* Se6 Sn2 Te1 (C2/m): r2SCAN+D3(BJ) theoretical smallest direct gap 1.085 eV
* K2CdGeSe4 (I-4): r2SCAN+rVV10 theoretical smallest direct gap 2.012 eV
* Mg2CdZnSe4 (I-42m): r2SCAN theoretical smallest direct gap 2.240 eV
* anti-PbCl2-type rubidium telluride: HISS theoretical smallest direct gap 2.770 eV
* Cu2 Hf1 S2 Se1 (100) (C2/m), 9.2 Å thick film: r2SCAN theoretical smallest direct gap 1.269 eV
* Ca1 N1 O2 Ta1 (I4/mcm): HSE06 theoretical smallest direct gap 2.448 eV [experimental value: Ca1 N1 O2 Ta1 (Pnma): optical gap 2.4 eV (powder, diffuse reflectance onset)]
* Be3N2 (P63/mmc), (10-10) surface, 7.4 Å film: PBEsol theoretical smallest direct gap 2.928 eV [experimental value: Be3N2 (Ia-3): band gap 3.8 eV (film, ellipsometry)]
* titanium ruthenium nickel antimonide Ti$_2$RuNiSb$_2$ (I-42d), (110) surface plane, 6.3 Å thick film: HSE06 theoretical smallest direct gap 0.509 eV
* Cd1 Se1 Te1 Zn1 (Cc): optB88-vdW theoretical smallest direct gap 0.776 eV
* hafnium titanium telluride HfTiTe$_4$ (Imma), (110) surface plane, 5.5 Å thick film: HSE06 theoretical smallest direct gap 1.168 eV
* Co1 I1 Te1 (P2$_1$/m), atomically thin sheet, 2-layer: TASK theoretical smallest direct gap 1.079 eV
* AgZn2GaS4 (I-42m), (100) surface, 13.7 Å film: HISS theoretical smallest direct gap 2.936 eV
* barium copper telluride BaCu$_2$Te$_2$ (Pnma): HSEsol theoretical smallest direct gap 1.345 eV
* Ga5 In1 Se3 Te3 (Cm): r2SCAN+D3(BJ)+SOC theoretical smallest direct gap 1.386 eV
* Ba2 Se1 Te1 (010) (Pmmn), 10.2 Å thick film: SCAN+rVV10 theoretical smallest direct gap 2.015 eV
* KAt (potassium astatide) (Fm-3m), (001) surface plane, 14.4 Å thick film: HSE06 theoretical smallest direct gap 4.005 eV